Simulation summary

Crystal, Symmetry, System, Method, Remark, Result, measured
trigonal Se, P3221, -, PBE+D3(BJ), -, density ρ 5.367 g/cm3; mean NN distance 2.445 Å; unit-cell parameter a 4.060 Å; cell parameter along the c axis 5.135 Å; average Se-site bond length (2 nearest neighbors) 2.445 Å, "density 4.82 g/cm³ (grey, 293 K), a = 4.368, c = 4.958 Å (trigonal chain structure, x-ray diffraction)"
CdO, P63mc, -, PBE, -, density ρ 6.302 g/cm3; mean NN distance 2.222 Å; unit-cell parameter a 3.641 Å; cell parameter along the c axis 17.69 Å; average Cd-site bond length (4 nearest neighbors) 2.223 Å, CdO (Fm-3m): density 8.1 g/cm³ (298 K)
HfWS3Se, P3m1, -, rev-vdW-DF2, -, density ρ 7.333 g/cm3; mean NN distance 2.504 Å; unit-cell parameter a 3.458 Å; cell parameter along the c axis 11.75 Å; average W-site bond length (6 nearest neighbors) 2.462 Å, -
Fe3Pt2Pd3Cu4, P2/m, -, PBEsol, not the ground state, density ρ 11.99 g/cm3; mean NN distance 2.574 Å; unit-cell parameter a 5.341 Å; b-axis lattice constant 3.649 Å; cell parameter along the c axis 8.338 Å; β (conventional cell) 105.5 degrees, -
AuIn, Fm-3m, -, PBE, -, density ρ 10.86 g/cm3; mean NN distance 2.878 Å; unit-cell parameter a 5.756 Å; shortest interatomic distance involving Au 2.878 Å, -
WAl, P-6m2, -, PBE, -, density ρ 11.18 g/cm3; mean NN distance 2.768 Å; unit-cell parameter a 2.851 Å; cell parameter along the c axis 4.450 Å; average W-site bond length (12 nearest neighbors) 2.809 Å, -
fcc Ti, -, -1.5% biaxial strain in the (110) plane, PBE, -, density ρ 4.658 g/cm3; mean NN distance 2.862 Å; shortest Ti–neighbor distance in the first coordination shell 2.862 Å; distance from Ti to its farthest first-shell neighbor 2.947 Å; ε_zz (z normal to the (110) plane) 1.431 %, "unstrained Ti (α, hcp, P63/mmc): density 4.51 g/cm³ (293 K)"
Zr6BiSb, P-6m2, -, PBE, -, density ρ 8.046 g/cm3; mean NN distance 3.134 Å; unit-cell parameter a 6.325 Å; cell parameter along the c axis 5.231 Å; average Zr-site bond length (12 nearest neighbors) 3.174 Å, -
Hf3TiO8, Pm-3m, -, r2SCAN, -, density ρ 9.551 g/cm3; mean NN distance 2.139 Å; unit-cell parameter a 4.982 Å; average Ti-site bond length (8 nearest neighbors) 2.130 Å, -
MoNbSe2Te2, P3m1, -, r2SCAN+D3(BJ), -, density ρ 7.059 g/cm3; mean NN distance 2.630 Å; unit-cell parameter a 3.495 Å; cell parameter along the c axis 13.39 Å; average Nb-site bond length (6 nearest neighbors) 2.683 Å, -
Sn2GeSiN4, Pmc21, -, PBEsol, -, density ρ 6.216 g/cm3; mean NN distance 1.903 Å; unit-cell parameter a 5.552 Å; b-axis lattice constant 7.588 Å; cell parameter along the c axis 4.998 Å; average Sn-site bond length (4 nearest neighbors) 2.440 Å, -
cubic perovskite KBiO3, Pm-3m, -, PBE, -, density ρ 6.274 g/cm3; mean NN distance 2.317 Å; unit-cell parameter a 4.279 Å; average Bi-site bond length (6 nearest neighbors) 2.140 Å, "a = 4.229 Å (cubic perovskite, high-pressure synthesised)"
Ga2Al2N3Sb, P3m1, -, PBE, -, density ρ 4.895 g/cm3; mean NN distance 2.042 Å; unit-cell parameter a 3.154 Å; cell parameter along the c axis 14.07 Å; average Sb-site bond length (4 nearest neighbors) 3.061 Å, -
MgLa2GeO6, P4/mmm, -, r2SCAN, -, density ρ 6.745 g/cm3; mean NN distance 2.038 Å; unit-cell parameter a 3.880 Å; cell parameter along the c axis 7.699 Å; average Ge-site bond length (6 nearest neighbors) 1.895 Å, -
TiMoN2, P-6m2, -, PBE, -, density ρ 7.178 g/cm3; mean NN distance 2.143 Å; unit-cell parameter a 2.872 Å; cell parameter along the c axis 22.26 Å, -
Ga4PN2Sb, I-42m, -, PBEsol, -, density ρ 5.621 g/cm3; mean NN distance 2.153 Å; unit-cell parameter a 5.125 Å; cell parameter along the c axis 10.34 Å; average N-site bond length (4 nearest neighbors) 2.064 Å, -